## Zn$_6$HgMgS$_8$ (P3m1, no. 156)
PBEsol results
electron effective mass m*: 0.18 m₀

## CsRb3I2Br2 (I4/mmm)
SevenNet-0 (machine-learned potential) results
remark: without LO-TO splitting
highest phonon wavenumber at q = 0 (without LO–TO splitting): 80 1/cm

## InGaAlN3 (P3m1)
PET-OMat-S (machine-learned potential) results
stiffness matrix element C44: 73.77 GPa
polycrystalline Poisson's ratio ν (Hill average): 0.260
calculated Vickers hardness (empirical relation): 13.13 GPa
polycrystalline longitudinal elastic wave velocity v$_l$: 6.985 km/s
transverse wave speed c$_T$ in a polycrystalline solid: 3.975 km/s
θ$_D$^el: 563.1 K

## SrSi2 (P4132), +2.25% biaxial strain in the (001) plane
PBE results
lowest zone-centre optic mode frequency (negative when imaginary): 59.96 1/cm

## InGaO$_3$ (Cm, no. 8)
vdW-DF-cx results
E$_f$: -1.75 eV per atom

## B20 cobalt monosilicide (P2$_1$3, no. 198), same cell size and shape as CoGe
PET-OMAD-S (machine-learned potential) results
polycrystalline shear modulus in the Voigt-Reuss-Hill approximation: 76.03 GPa
E$_{VRH}$: 184.6 GPa
stiffness matrix element C11: 184.7 GPa
stiffness matrix element C12: 68.95 GPa
stiffness matrix element C44: 91.27 GPa
polycrystalline Poisson's ratio ν (Hill average): 0.214
measured: unstrained CoSi (P213): C11 345.3 GPa (single crystal, 300 K), C12 131.3 GPa (single crystal, 300 K), C44 115.9 GPa (single crystal, 300 K)

## Ge$_3$S$_5$Te, 2D sheet
PBE results
remark: doubtful
work function: 5.15 eV

## rhombohedral Bi$_2$MnSe$_4$
rev-vdW-DF2 results
largest local spin magnetic moment μ$_{spin}$: 4.239 μ_B
measured: Bi2MnSe4 (C2/m): ordered moment 3.45 μB (single crystal, for Mn, 4.2 K, single-crystal neutron diffraction)

## HfTi$_2$CN$_2$ (P3m1, no. 156)
PBEsol results
average DOS within approximately ±0.4 eV of the Fermi level: 0.339 states/eV per atom

## HfMoN2 (P-6m2), -1.2% biaxial strain in the (11-20) plane
PET-OMat-S (machine-learned potential) results
V/N: 10.9 Å3/atom

## Mn$_2$Ca$_2$N (P4/mmm, no. 123), (001) biaxial strain, ε = -1%
PBE results
V/N: 18.9 Å3/atom

## SrAl2Te4 (I422), on the lattice of BaAl2Te4
PBEsol results
bulk modulus K: 20 GPa

## MoFeSi$_2$ (P2$_1$, no. 4), (001) biaxial strain, ε = +1%
PBEsol results
longest Mo bond length in the first coordination shell: 2.890 Å
out-of-plane strain ε$_⊥$ for the (001) orientation: -0.969 %

## TaW2MoN4 (P-3m1), -1.6% biaxial strain in the (0001) plane
PBE results
computed band gap: 0.00 eV

## RhSrBaO$_4$ (I4mm, no. 107)
MACE-MPA-0 (machine-learned potential) results
lowest zone-centre optic mode frequency (negative when imaginary): 61.40 1/cm

## Al$_2$CuTi$_2$ (R3m, no. 160)
EAM (force field) results
lowest zone-centre optic mode frequency (negative when imaginary): 62.96 1/cm

## InBiSb$_4$Te$_9$, 2D sheet, strained +0.8% along both in-plane axes
PBEsol results
remark: doubtful
electron affinity (EA): 4.61 eV

## Cr$_3$Ge (Pm$\bar{3}$n, no. 223), (001) biaxial strain, ε = +2%
PBE results
average DOS within approximately ±0.2 eV of the Fermi level: 0.814 states/eV per atom
strain energy per atom: 12.84 meV atom⁻¹
⟨σ$_∥$⟩ (tension positive): 8.807 GPa

## aluminum niobate (Cmmm, no. 65), (001) biaxial strain, ε = -1%
PBE results
electron effective mass m*: 0.88 m₀

## MnAg$_2$SiO$_4$ (P$\bar{3}$m1, no. 164)
PBE+D3(BJ) results
average DOS within approximately ±0.2 eV of the Fermi level: 0.202 states/eV per atom
spin polarization near the Fermi level: -60.75 %
largest local spin magnetic moment μ$_{spin}$: 2.555 μ_B

## rock-salt lithium chloride, at a pressure of 4.5 GPa
r2SCAN results
V/N: 14.9 Å3/atom
measured: LiCl (Fm-3m) at ambient pressure: volume 17.00 Å³/atom (diffraction)

## Sc$_3$YIn$_4$N$_8$ (P3m1, no. 156)
PBEsol results
electron effective mass m*: 0.19 m₀

## SiGe (R3m, no. 160), (0001) biaxial strain, ε = +1%
PBE results
V/N: 22.5 Å3/atom

## Al8Se5S3 (Pm)
PBE+D3(BJ) results
E$_f$: -0.75 eV per atom

## gamma''-iron mononitride, (001) biaxial strain, ε = +1.2%
PBE results
remark: without LO-TO splitting
highest phonon wavenumber at q = 0 (without LO–TO splitting): 619 1/cm

## W$_4$SSe$_6$Te (Cm, no. 8), (100) biaxial strain, ε = -0.75%
r2SCAN+D3(BJ) results
longest W bond length in the first coordination shell: 2.702 Å
out-of-plane strain ε$_⊥$ for the (100) orientation: 0.330 %

## SmNi₂Si₃ (P6/mmm)
PET-OMat-S (machine-learned potential) results
stiffness matrix element C44: 61.78 GPa

## HfZrSr$_2$O$_6$ (P4/mmm, no. 123), at a pressure of 4 GPa
r2SCAN results
dilatation ΔV/V: -2.178 %

## Sc$_2$Sb$_2$SeS$_2$Te$_3$, 2D sheet
LDA results
electron affinity (EA): 4.95 eV

## silver copper sulfide (Cmcm, no. 63)
MACE-MPA-0+D3(BJ) (machine-learned potential) results
V/N: 17.9 Å3/atom
measured: volume 18.00 Å³/atom (diffraction)

## VSnSe4, sheet
r2SCAN results
remark: doubtful
average DOS within approximately ±0.2 eV of the Fermi level: 0.358 states/eV per atom
spin polarization near the Fermi level: 63.87 %
largest local spin magnetic moment μ$_{spin}$: 1.267 μ_B

## Al$_3$Ir (P$\bar{6}$m2, no. 187)
PBEsol results
average DOS within approximately ±0.2 eV of the Fermi level: 0.420 states/eV per atom
polycrystalline shear modulus in the Voigt-Reuss-Hill approximation: 35.09 GPa
E$_{VRH}$: 96.02 GPa
E − E(Pmm2): 154.6 meV atom⁻¹
polycrystalline Poisson's ratio ν (Hill average): 0.368
polycrystalline longitudinal elastic wave velocity v$_l$: 4.747 km/s